Calculated properties

r2SCAN run on cubic ZrV₂O₇ (Pa3̄, #205), Pd_Zr, 1-in-4 replacement finished: substitution energy = 11.19 eV
HSE06 run on TiMnTe₄ (P3̄m1, #164), Sb_Te (next to 3 Ti), 1-in-16 replacement (remark: doubtful: it includes the strain energy of another functional's geometry) finished: substitution energy = 1.15 eV
r2SCAN run on Si₄C (C2, #5), N_C, 1-in-8 replacement finished: unit-cell edge length a = 10.98 Å, unit-cell parameter b = 4.978 Å, cell parameter along the c axis = 7.835 Å, mean distance between the dopant and its 4 nearest neighbours = 1.960 Å, relative change in volume per atom = -0.515 %
HSE06 run on Cs₂PdTe₂ (Pbam, #55), V_Pd⁰, supercell size: 30 atoms finished: computed maximum gap around the Fermi energy = 0.689 eV, computed HOMO-LUMO gap = 0.076 eV
BLYP run on Cs2LiAlCl6 (P-3m1), Sn substituting for Al, 16.7% Sn finished: net magnetic moment of the simulation cell (spin only) = 1 μ_B, maximum spin magnetic moment on a single atom = 0.296 μ_B
HSE06 run on Na₂BiSbTe₄ (P2/m, #10), V_Bi⁰, supercell size: 32 atoms, reference: pure elements (remark: doubtful: it includes the strain energy of another functional's geometry) finished: ΔEf = 3.50 eV
r2SCAN+D3(BJ) run on IrGe (Pnma, #62) finished: formation energy per atom = -0.34 eV/atom; vs lab value: formation enthalpy = -66.2 kJ/mol (by direct synthesis calorimetry)
LDA run on Zr3Ir4 (R-3), Pd substituting for Ir (14-fold site), 1 in 16 (remark: doubtful: it includes the strain energy of another functional's geometry) finished: substitution energy = -0.30 eV
MS1 run on MgRuGa (I4mm, #107), (110) surface, 9.0 Å slab finished: vacuum work function = 4.22 eV
PBEsol+DMFT run on Mn₆Fe₅Ge (Cmmm, #65) finished: largest lasting magnetic moment of any d shell in the paramagnetic regime = 1.819 μ_B, instantaneous d-shell moment (maximum over sites) = 2.562 μ_B
PBEsol run on ZrNbNO₃ (P2₁, #4) finished: harmonic average of the effective mass of holes over crystal directions = 1.808 m₀, VRH shear modulus G = 103.5 GPa, polycrystalline Young's modulus (Hill) = 268.3 GPa, Poisson's ratio from the Hill-averaged bulk and shear moduli = 0.296, aggregate compressional wave velocity VP = 7.648 km/s
r2SCAN run on Mg2Cd2Se3Te (C2), Cu substituting for Cd, 1 in 8 finished: unit-cell edge length a = 13.54 Å, unit-cell parameter b = 6.139 Å, cell parameter along the c axis = 6.143 Å, mean distance between the dopant and its 4 nearest neighbours = 2.491 Å, relative change in volume per atom = -1.891 %
r2SCAN run on K3NiO2 (P42/mnm), (100) surface, 9.0 Å film finished: net magnetic moment μ = 0.17 μ_B/atom
SevenNet-0 (machine-learned potential) run on V₃Co₅ (Cmmm, #65), Va_Co⁰ (site 1 of 3), 32-atom host supercell, V-rich regime finished: ΔEf = 1.30 eV
GAM run on AsTe₂ (C2/m, #12) finished: computed minimum direct energy gap = 0.557 eV
HSE06 run on YScAs₂O₈ (I4̄m2, #119), As_Sc⁰, supercell size: 48 atoms finished: average outward displacement of the defect's nearest neighbors = 0.059 Å, maximum displacement of a host atom from its unrelaxed position = 0.200 Å